First-principles data

At the MS2 level, titanium nitride (TiN) (at p = 9 GPa) shows an atomic volume of 9.2 A^3/atom. When TiN (Fm-3m) at ambient pressure is measured, the volume is 9.51 Å³/atom (diffraction). According to Stillinger-Weber (force field), zinc-blende ZnS (-2.4% (001) biaxial strain) has a frequency of the lowest Γ-point optical mode (negative values denote imaginary frequencies) of 474.9 cm⁻¹. At the MACE-MPA-0 (machine-learned potential) level, TaCoAl2 (I-4m2) shows an elastic constant C44 of 50.00 GPa and a polycrystalline Poisson's ratio ν (Hill average) of 0.373. According to PBE+D3(BJ), Ag2H2PCl (Pm) (+1% (100) biaxial strain) has a distance from chlorine to the furthest atom in its first coordination sphere of 1.396 Å. According to r2SCAN, calcium sulfide (CaS) (Fm-3m) (at the lattice parameters of CaSe) (remark: without LO-TO splitting) has a highest optical phonon frequency at Γ of 167 cm⁻¹. Measurements on unstrained CaS (Fm-3m) find a highest zone-centre phonon of 229 cm⁻¹ (single crystal, infrared reflection). At the MACE-MPA-0+D3(BJ) (machine-learned potential) level, InAl5Sb6 (P31m) (-1.2% biaxial strain in the (10-10) plane) shows a strain-induced change in total energy of 2.462 meV/atom and a mean in-plane normal stress in the tension-positive convention of -1.109 GPa. At the BLYP level, RhCu3 (Cmme) (at 6 GPa) shows an atomic volume of 12.9 A^3/atom. According to MACE-MPA-0 (machine-learned potential), Ni6Al2BiSb (Pmm2) has an atomic volume of 15.2 A^3/atom. At the PBEsol level, CoCuAl2 (P4/mmm) (remark: doubtful: it includes the strain energy of another functional's geometry) shows a formation energy per atom of -0.40 eV/atom. At the HSE06 level, ZrPdTe2S2 (P2/m) (at the lattice parameters of PtPdTe2S2) shows a theoretical energy band gap of 0.00 eV. According to AM05, SnO2 (P42/nmc) (on the lattice of ZrO2) has a Voigt–Reuss–Hill shear modulus of 46.84 GPa, a Hill-averaged Young's modulus of 130.8 GPa, an elastic constant C11 of 310.1 GPa, an elastic constant C12 of 264.0 GPa and an elastic constant C13 of 103.0 GPa. As measured, unstrained SnO2 (P42/mnm) has a shear modulus of 101.7 GPa and a Young's modulus of 233 GPa. At the r2SCAN level, GeZrO4 (P-4m2) shows a theoretical energy band gap of 1.73 eV.